Computed values

PET-MAD-S 1.6 (machine-learned potential) predicts that KMgAs (P4/nmm) has a volume of 26.8 Å3/atom.
LDA gives trigonal Cd3Se2Te (P-3m1) a volume of 22.9 Å3/atom.
EAM (force field) gives rhombohedral intermetallic AgCuAl2 (R3m) (remark: doubtful: it relaxed to a cell whose proportions differ from the given one's by over 8%) a volume of 15.7 Å3/atom.
PW91 predicts that cubic BN has a volume of 5.9 Å3/atom. In the lab, BN (F-43m) shows a volume of 5.91 Å³/atom (diffraction).
MACE-MPA-0 (machine-learned potential) predicts that fluorite-type PtSn2 (Fm-3m) has a volume of 23.5 Å3/atom. In experiments on it, the volume is 22.19 Å³/atom (diffraction).
GFN1-xTB (tight binding) predicts that 3C-GaP (P = 0.5 GPa) has a volume of 22.4 Å3/atom. In the lab, GaP (F-43m) at ambient pressure shows a volume of 20.24 Å³/atom (diffraction).
PBEsol gives tetragonal SiSe2 (I-42d) a volume of 25.4 Å3/atom. In experiments on SiSe2 (Ibam), the volume is 28.28 Å³/atom (diffraction).
PBE predicts that TaVC (P3m1) has a volume of 12.5 Å3/atom.
PBEsol gives cubic scandium yttrium nitride Sc3YN (Pm-3m) a volume of 19.2 Å3/atom.
PET-OMAD-S (machine-learned potential) predicts that B3 AlAs has a volume of 22.9 Å3/atom. Experiment gives it a volume of 22.67 Å³/atom (diffraction).
SevenNet-l3i5 (machine-learned potential) predicts that orthorhombic SnSiO4 (Cmmm) has a volume of 10.1 Å3/atom.
PBEsol gives cubic BaSnO3 (Pm-3m) (P = 20 GPa) a volume of 12.7 Å3/atom. In the lab, BaSnO3 (Pm-3m) at ambient pressure shows a volume of 13.87 Å³/atom (diffraction).